Task: estimate the r²SCAN result for Al₃Hf₂Mo (space group R3̄m).
Answer: interband ε2 (3 eV) 17 and interband ε2 (5 eV) 7.1

Q: What does r²SCAN give for CFO₃Rb₃ (space group R3̄c)?
A: The volume is 18.7 Å³ per atom.
As measured, it has a volume of 18.92 Å³/atom (diffraction).

Q: What does HSE give for BiCo₂F₈Na (space group Cmmm)?
A: The computed band gap is 4.90 eV.

Q: What does HSE give for Cr₃CsF₉ (space group P6/mmm)?
A: The computed gap of one spin is 8.77 eV.

Task: estimate the r²SCAN+rVV10 result for Bi₃PdSr (space group Pmn2₁).
Answer: field gradient Vzz (Sr) -3.85 ×10²¹ V/m², field gradient's asymmetry (Sr) 0.75, quadrupole coupling size (Sr) 28.4 MHz, highest NQR line (Sr) 4.51 MHz, field gradient Vzz (Pd) -2.30 ×10²¹ V/m² and field gradient's asymmetry (Pd) 0.41

Q: What does r²SCAN give for F₆GdK₂ (space group P6̄2m)?
A: The mean Bader charge (K) is 0.90 e, the mean Bader charge (Gd) is 2.36 e and the mean Bader charge (F) is -0.69 e.

Q: What does r²SCAN give for Ge₂SnY₄ (space group I4̄2d)?
A: The reflectance (450 nm) is 38 %, the reflectance (550 nm) is 46 %, the reflectance (633 nm) is 47 % and the reflectance (650 nm) is 47 %.

Task: estimate the r²SCAN shifted to the HSE06 gap result for SrPuRuO6 (space group P-31c).
Answer: refractive index at long wavelengths 2.29, electronic permittivity 5.25, refractive index at 589 nm 2.51, birefringence at long wavelengths 0.380, birefringence at 589 nm 0.570 and onset of direct absorption at 1 per μm 2.56 eV

Q: What does r²SCAN give for AlCd₂F₈K (space group P2/m)?
A: The formation energy is -2.99 eV per atom.

Q: What does r²SCAN give for K2NbF7 (space group P21/c)?
A: The elastic constant (C44) is 14.8 GPa, the elastic constant (C55) is 17.1 GPa, the elastic constant (C66) is 16.4 GPa, the elastic constant (C15) is -2.1 GPa, the elastic constant (C25) is -0.9 GPa and the elastic constant (C35) is 1.5 GPa.

Task: estimate the r²SCAN result for CuGaIr₂ (space group Fm3̄m).
Answer: reflectance (450 nm) 48 %, reflectance (550 nm) 47 %, reflectance (633 nm) 47 % and reflectance (650 nm) 47 %

Q: What does r²SCAN give for MgCuAgAu (space group P4/nmm)?
A: The plasma frequency is 7.42 eV, the rms Fermi velocity is 11.0 ×10⁵ m/s, the resistivity times mean free path is 10.2 ×10⁻¹⁶ Ω m², the lowest plasma frequency is 7.38 eV, the highest plasma frequency is 7.49 eV and the resistivity times mean free path along best axis is 10.1 ×10⁻¹⁶ Ω m².

Task: estimate the HSE result for InPdTe₃Ti (space group P2₁/m).
Answer: computed band gap with spin-orbit coupling 0.00 eV

Task: estimate the r²SCAN+rVV10 shifted to the HSE06 gap result for Bi3ScS6 (space group P21/m).
Answer: refractive index at 589 nm (along b) 3.75, refractive index at 589 nm (at 50° from a) 3.79 and refractive index at 589 nm (at 37° from c) 4.06

Task: estimate the r²SCAN+rVV10 result for KNdTe4 (space group P4/nbm).
Answer: distance to the next valence band 0.69 eV

Task: estimate the r²SCAN+rVV10 result for CsCr5Te8 (space group C2/m).
Answer: elastic constant (C11) 66.4 GPa, elastic constant (C12) 24.4 GPa, elastic constant (C13) 28.1 GPa, elastic constant (C22) 82.5 GPa, elastic constant (C23) 28.9 GPa and elastic constant (C33) 62.9 GPa

Task: estimate the r²SCAN result for CoIr₂La₆Pt (space group R3).
Answer: mean interband ε2 from 800 to 2500 nm 33

Q: What does r²SCAN+rVV10 give for C₁₂H₉BrN₄O (space group P1̄)?
A: The distance to the next valence band is 0.04 eV.

Task: estimate the r²SCAN result for Al₃Ca₃Zn (space group C2/m).
Answer: elastic constant (C44) 36.4 GPa, elastic constant (C55) 25.3 GPa, elastic constant (C66) 27.3 GPa, elastic constant (C15) -1.3 GPa, elastic constant (C25) 1.8 GPa and elastic constant (C35) 2.4 GPa

Q: What does r²SCAN give for BaAuZn2Ge (space group I4mm)?
A: The bulk modulus is 64 GPa.

Task: estimate the HSE result for FeIr2 (space group I4/mmm).
Answer: computed band gap 0.00 eV

Q: What does r²SCAN give for Ag₂AlMg₄ (space group R3̄m)?
A: The states at the Fermi level is 0.32 per eV per atom.

Q: What does HSE give for B2 ClK?
A: The computed band gap is 6.52 eV.
As measured, ClK (rock-salt, Fm-3m) has a band gap of 8.5 eV (approximate).

Task: estimate the r²SCAN with spin–orbit coupling result for AcNaPb₂Se₄ (space group I4/mmm).
Answer: valence spin splitting 0.00 meV, valence spin splitting coefficient α 0.00 eV Å, conduction spin splitting 0.00 meV and conduction spin splitting coefficient α 0.00 eV Å